First-principles data

Sr4CaAl9 (R-3m, no. 166); linear response in r²SCAN; total EPC strength 0.37
MgNi6ZnN2 (Fm-3m, no. 225); linear response in r²SCAN; total EPC strength 1.10
ScZr5N4 (C2/m, no. 12); linear response in r²SCAN; total EPC strength 0.50
HoPt3 (Pm-3m, no. 221); linear response in r²SCAN; total EPC strength 0.29
Ti3ON (C2/m), spin-orbit: if heavy; linear response in r²SCAN; total EPC strength 0.63
Ti4N5 (I4/m); linear response in PBEsol; total EPC strength 0.59
Sc3SbSe2 (C2/c, no. 15); linear response in r²SCAN; total EPC strength 0.48
Sc2AlSi2 (P4/mbm); linear response in r²SCAN; total EPC strength 0.27
Yb2Zn17 (R-3m, no. 166); linear response in r²SCAN; total EPC strength 0.36
B19 MoRh (Pmma); linear response in r²SCAN; total EPC strength 0.63
LaPd2Al3 (P6/mmm, no. 191); linear response in r²SCAN; total EPC strength 0.43
Pr4GaSe3 (Pm-3m, no. 221); linear response in r²SCAN; total EPC strength 0.18
Sc3RuSi3 (Pnma); linear response in r²SCAN; total EPC strength 0.47
Ti6O (P-31c, no. 163); linear response in r²SCAN; total EPC strength 0.48
Zr4BN2 (C2/m, no. 12); linear response in r²SCAN; total EPC strength 0.42
Ba5YO6 (C2/m, no. 12); linear response in r²SCAN; total EPC strength 0.31
Sc3GeS2 (C2/m, no. 12), spin-orbit: if heavy; linear response in r²SCAN; total EPC strength 0.25
ZrGeSi (C2/c, no. 15); linear response in r²SCAN; total EPC strength 0.41
BaCuGa (P6_3/mmc, no. 194), spin-orbit: if heavy; linear response in r²SCAN; total EPC strength 0.712
Ti4Rh7Ge6 (Im-3m, no. 229); linear response in r²SCAN; total EPC strength 0.30
Nb3Mo (Fm-3m); linear response in PBEsol; total EPC strength 0.69 [experiment: Nb3Mo (alloy, Im-3m): electron–phonon coupling constant = 0.573 (by McMillan's formula, McMillan formula)]
ZrGa3 (I4/mmm, no. 139); linear response in r²SCAN; total EPC strength 0.32
SrPd4Al8 (I4/mmm, no. 139); linear response in r²SCAN; total EPC strength 0.26
Nb3MoS8 (Pm, no. 6); linear response in r²SCAN; total EPC strength 1.49
MoSi (P213); linear response in r²SCAN; total EPC strength 1.05
YCoAl2 (Cmcm, no. 63); linear response in r²SCAN; total EPC strength 0.44
La4Rh3Si (Pmm2, no. 25); linear response in r²SCAN; total EPC strength 0.65
Ti4CO (I-4m2, no. 119), spin-orbit: if heavy; linear response in r²SCAN; total EPC strength 0.51
Mg2Pd5Sb (Pbam, no. 55); linear response in r²SCAN; total EPC strength 0.28
LiAg3 (I4/mmm, no. 139); linear response in r²SCAN; total EPC strength 0.21
La6TcCo (P-31m); linear response in r²SCAN; total EPC strength 0.80
Ba2CdGa7 (P-4m2); linear response in r²SCAN; total EPC strength 0.38